Compound; Space group; System; experiment; Method; Remark; Result
AlInCdTe4; I-4; -; -; r2SCAN; without LO-TO splitting; highest phonon wavenumber at q = 0 (without LO–TO splitting) 312 1/cm
ZnBaO2; P3_121; -; volume 16.84 Å³/atom (diffraction); HSE06; -; V/N 16.8 Å³ per atom
Sn2Pb3S2Se3; R3m; -0.5% biaxial strain in the (11-20) plane; -; SevenNet-0 (machine-learned potential); -; V/N 27.9 Å³ per atom
IrCo5; C2/m; -; -; HSE06; doubtful; V/N 12.4 Å³ per atom
Ge4RuP4; P1; +3% biaxial strain in the (001) plane, other dimensions held; -; r2SCAN; -; lowest Γ-point phonon frequency excluding acoustic modes (imaginary reported as negative) 134.9 1/cm
PtSrGe3; I4mm; on the lattice of SrNiGe3; -; PET-OMat-S (machine-learned potential); without LO-TO splitting; highest phonon wavenumber at q = 0 (without LO–TO splitting) 245 1/cm
ZnBaBO3F; P-6; +1% biaxial strain in the (11-20) plane; unstrained ZnBaBO3F (P-6): optical gap 5.56 eV (UV cut-off); RS-DDH; -; computed band gap 6.96 eV
SrCaHgF6; Imm2; -; -; r2SCAN; -; "maximum zone-centre vibrational frequency of the computational cell 362.6 1/cm; mixing energy relative to Ca2HgF6 and Sr2HgF6 in the Immm structure 5.529 meV/atom"
Ca2LiPSe; P4/mmm; -; -; HSE06; -; computed band gap 2.04 eV
ZnAgAuZr; Imm2; -; -; r2SCAN+D3(BJ)-ATM; -; DOS near E_F (about ±0.4 eV) 0.385 states/eV per atom
Ga4Ta4Sc3Hf; I4mm; -4.5% uniaxial strain along [100], other dimensions held; -; PBEsol; without LO-TO splitting; highest phonon wavenumber at q = 0 (without LO–TO splitting) 285 1/cm
CoLaP; I4_1md; -; -; PBEsol; -; V/N 18.2 Å³ per atom
Al2In; C2/m; -; -; optPBE-vdW; doubtful; avg. Fermi velocity v_F 12.73 10⁵ m/s
ZnMgBa2Ge2; P-4m2; -; -; HSE06; -; V/N 27.7 Å³ per atom
ZnHgCd2Se4; P-4m2; -; -; r2SCAN; -; conduction-band effective mass 0.07 m₀
BaIn2PbO6; R-3; -; -; PBEsol; -; static dielectric constant κ 11.1
BiZrHf; I4/mmm; -; -; TM; -; V/N 23.1 Å³ per atom
RuW3; Immm; -; -; PET-OMat-S (machine-learned potential); -; V/N 15.7 Å³ per atom
MoO2F2; Pmc2_1; -; -; rVV10; -; V/N 20.2 Å³ per atom
SnLiSb; P3m1; -; -; r2SCAN; -; DOS near E_F (about ±0.2 eV) 0.135 states/eV per atom
PbB2HfSe6; R-3; -; -; r2SCAN+rVV10; -; hole conductivity effective mass (directional harmonic mean) 0.514 m₀
Hg3GeS4; P1; -; -; HSE06+D3(BJ); -; lowest Γ-point phonon frequency excluding acoustic modes (imaginary reported as negative) 32.72 1/cm
AgAuCaGeTe4; I-4; -; -; r2SCAN0; -; computed smallest direct gap 1.800 eV
Te; R-3; -; Te (P3121): bulk modulus 23 GPa (298 K, isothermal); r2SCAN; -; incompressibility 12 GPa
AlSc2YN4; R-3m; -; -; r2SCAN; -; conduction-band effective mass 0.29 m₀
YAgSeS; Cm; -; -; PBEsol; -; "hole conductivity effective mass (directional harmonic mean) 0.421 m₀; Voigt–Reuss–Hill shear modulus 21.04 GPa; Young's modulus E in the Hill approximation 55.68 GPa; maximum zone-centre vibrational frequency of the computational cell 279.6 1/cm; mixing energy relative to YAgS2 and YAgSe2 in the C2/m structure 8.473 meV/atom; ν (Hill average) 0.323"
C4BiSbO6; Cm; -; -; evGW0@r2SCAN; -; computed band gap 4.30 eV
ordered Sc0.4Ga0.6N; Imm2; -; -; HSE06; -; enthalpy of formation -0.98 eV per atom
MgRh5; R32; -; -; HSE06; -; computed band gap 0.00 eV
Ga2Ru2LaC; P4/mmm; -; -; HSE06; without LO-TO splitting; highest phonon wavenumber at q = 0 (without LO–TO splitting) 457 1/cm
Mg4Zn2S4TeSe; Cm; -; -; PET-OMAD-S+D3(BJ) (machine-learned potential); -; incompressibility 59 GPa
Pb2Sn2Se3Te; Pmmm; -; -; optB86b-vdW; -; computed band gap 0.00 eV